Experimentally, TiFe2Sn (Fm-3m) has a volume of 14.01 Å³/atom (diffraction). Heusler TiFe2Sn was studied in GGA-PBE, where its cell volume per atom equals 13.7 Å³ per atom.
Within GGA-PBE, monoclinic Cd6HgSeTe6 [Cm] is found to have a cell volume per atom of 35.3 Å³ per atom.
Within GGA-PBEsol, Al5BN6 [P3m1] (at 2.5 GPa) is found to have a cell volume per atom of 9.6 Å³ per atom.
Within GGA-PBEsol, hexagonal LaH2F [P6/mmm] (-1% uniaxial strain along [11-20]) is found to have a cell volume per atom of 17.0 Å³ per atom.
MgZn [R-3m] (at 5 GPa) was studied in LDA, where its cell volume per atom equals 15.9 Å³ per atom.
Within r²SCAN, cubic MgAg2In intermetallic [Fm-3m] is found to have a cell volume per atom of 18.7 Å³ per atom.
SbAlP2 [Cm] was studied in PET-MAD-S 1.6 (machine-learned potential), where its cell volume per atom equals 24.9 Å³ per atom.
In the lab, BiI (C2/m) shows a volume of 39.78 Å³/atom (diffraction). Within PBE+D3(BJ), beta-bismuth monoiodide is found to have a cell volume per atom of 39.4 Å³ per atom.
rhombohedral Li2TaNbO6 (lithium tantalum niobium oxide) [R3] (at 2 GPa) was studied in GGA-PBEsol, where its cell volume per atom equals 10.3 Å³ per atom.
orthorhombic La2IrAuSi2 (lanthanum iridium gold silicide) [Imm2] (-1.5% uniaxial strain along [100]) was studied in PET-OMAD-S (machine-learned potential), where its cell volume per atom equals 21.9 Å³ per atom.
When unstrained SbI3 (R-3) is measured, the volume is 42.20 Å³/atom (diffraction). Within r2SCAN+D3(BJ), SbI3 [P63] (-3.6% uniaxial strain along [11-20]) is found to have a cell volume per atom of 42.7 Å³ per atom.
Within r2SCAN+rVV10, trigonal GeSSe [P3m1] is found to have a cell volume per atom of 21.4 Å³ per atom.
Within BLYP, tetragonal FeCo3PtNi3 intermetallic [P-4m2] is found to have a cell volume per atom of 12.1 Å³ per atom.
In experiments on Sr2MnO4 (I4/mmm), the volume is 12.80 Å³/atom (diffraction). Ruddlesden-Popper Sr2MnO4 was studied in PET-OMat-S (machine-learned potential), where its cell volume per atom equals 13.4 Å³ per atom.
monoclinic MgMnSe2 (magnesium manganese selenide) [Cm] was studied in PET-OMat-S (machine-learned potential), where its cell volume per atom equals 26.3 Å³ per atom.
Zn2AsBr [P3m1] was studied in MACE-MPA-0 (machine-learned potential), where its cell volume per atom equals 28.1 Å³ per atom.
orthorhombic SrRuSe3 (strontium ruthenium selenide) [Imma] was studied in GGA-PBEsol, where its cell volume per atom equals 21.8 Å³ per atom.
Experiment gives NaBiO2 (C2/c) a volume of 15.60 Å³/atom (diffraction). Within GGA-PBE, NaBiO2 [R-3m] is found to have a cell volume per atom of 15.6 Å³ per atom.
Measurements on LaPb3 (Pm-3m) find a volume of 30.16 Å³/atom (diffraction). Within GGA-PBEsol, cubic LaPb3 intermetallic [Pm-3m] is found to have a cell volume per atom of 29.0 Å³ per atom.
Al3B3N5P [Amm2] was studied in GGA-PBE, where its cell volume per atom equals 11.1 Å³ per atom.
When SiC (P3m1) is measured, the volume is 10.35 Å³/atom (diffraction). Within PET-OMat-S (machine-learned potential), 14H-SiC [P3m1] is found to have a cell volume per atom of 10.5 Å³ per atom.
Experiment gives unstrained BN (F-43m) a volume of 5.91 Å³/atom (diffraction). orthorhombic boron nitride (BN) [Fmm2] (-2% uniaxial strain along [010]) was studied in r2SCAN+rVV10, where its cell volume per atom equals 8.7 Å³ per atom.
Within PET-OMat-S (machine-learned potential), orthorhombic W3MoGeSi7 [Amm2] (-1.5% biaxial strain in the (010) plane) is found to have a cell volume per atom of 13.6 Å³ per atom.
In experiments on ZrGeO4 (I41/a), the volume is 10.41 Å³/atom (diffraction). orthorhombic zirconium germanate (ZrGeO4) [Cmmm] was studied in MACE-MPA-0 (machine-learned potential), where its cell volume per atom equals 11.5 Å³ per atom.